compound & space group & system & experiment & theory & remark & result \\
\hline
YGeTaO6 & P312 & - & - & r²SCAN & - & calculated smallest direct gap 4.102 eV \\
In6N5As & P31m & -2.4% uniaxial strain along [11-20], other dimensions held & - & HSE & - & calculated smallest direct gap 0.356 eV \\
In2YRbI6 & R3 & - & - & HSE & - & calculated smallest direct gap 3.345 eV; harmonic average of the effective mass of holes over crystal directions 0.836 m0 \\
Si2H2Cl4 & P21/c & - & - & EV93 & - & calculated smallest direct gap 5.028 eV \\
AlGa4P2As3 & Imm2 & +2.4% biaxial strain in the (010) plane & - & vdW-DF3-opt1 & - & calculated smallest direct gap 0.536 eV \\
Al2InGaN4 & C2/m & - & - & HSE & - & calculated smallest direct gap 3.473 eV \\
Sn6SSe4Te & P3m1 & - & - & sX-LDA & - & calculated smallest direct gap 0.270 eV \\
lead(IV) fluoride & C2/c & - & - & DFT-LDA & - & calculated smallest direct gap 1.609 eV \\
CdAg2GeSe3Te & Cm & +1% uniaxial strain along [100] & - & HSE & - & calculated smallest direct gap 0.728 eV; strain energy per atom 0.385 meV atom⁻¹; uniaxial stress σ (positive in tension) 0.472 GPa \\
BaGe7P12 & R-3 & -2% biaxial strain in the (0001) plane & - & HSE & - & calculated smallest direct gap 1.803 eV \\
C8H26Al2N4 & P-1 & - & - & rVV10 & doubtful: the cell isn't fully relaxed & calculated smallest direct gap 3.608 eV \\
hafnium(II) chloride & Fmm2 & on the lattice of TiCl2 & - & vdW-DF2 & - & calculated smallest direct gap 1.593 eV \\
orthorhombic divanadium pentoxide & Pmmn & +1.5% shear strain between [001] and [010] & unstrained V2O5 (Pmmn): smallest direct gap = 2.3 eV (powder, diffuse reflectance) & HSE & doubtful: it relaxed to a cell whose proportions differ from the given one's by over 8% & calculated smallest direct gap 4.019 eV; strain energy per atom 0.211 meV atom⁻¹; shearing stress 0.317 GPa \\
chalcopyrite lithium indium ditelluride & - & - & band gap = 1.46 eV (chalcopyrite) & PBEsol0 & - & calculated smallest direct gap 2.774 eV \\
auric iodide & P2_1/c & - & - & HSE06+D3(BJ) & - & calculated smallest direct gap 1.086 eV \\
4H-gallium monoselenide & - & +2.4% shear strain between [11-20] and [0001] & GaSe (P63mc): band gap = 2.3 eV (film, 3 layers, 77 K, scanning tunnelling spectroscopy) & HSE06+D3 & - & calculated smallest direct gap 1.921 eV; strain energy per atom -0.170 meV atom⁻¹; shearing stress 0.134 GPa \\
Ga2Y2Sc3N7 & R3m & - & - & WC & - & calculated smallest direct gap 0.974 eV \\
Zn2SrRb2S4 & C2/m & on the lattice of Cs2SrZn2S4 & - & MVS & - & calculated smallest direct gap 3.201 eV \\
C11H7N & P2_1 & +1.5% biaxial strain in the (001) plane & - & r²SCAN50 & - & calculated smallest direct gap 5.823 eV \\
Li3NaK8As4 & Imm2 & on the lattice of K8NaLi3P4 & - & HSE & - & calculated smallest direct gap 1.054 eV \\
Sn2HfS6 & P-31m & - & - & evGW0@r²SCAN & - & calculated smallest direct gap 2.023 eV \\
Rb4Te3Se & Pm & -3% biaxial strain in the (001) plane & - & M08-HX & - & calculated smallest direct gap 3.856 eV \\
C5H10F6N2O4Se2 & P2_1/c & on the lattice of C5H10F6N2O4S2 & - & DD-RSH-CAM & - & calculated smallest direct gap 8.546 eV \\
Ge2H12B2N2 & P2_1/c & - & - & GW (G0W0 from r²SCAN) & - & calculated smallest direct gap 6.584 eV \\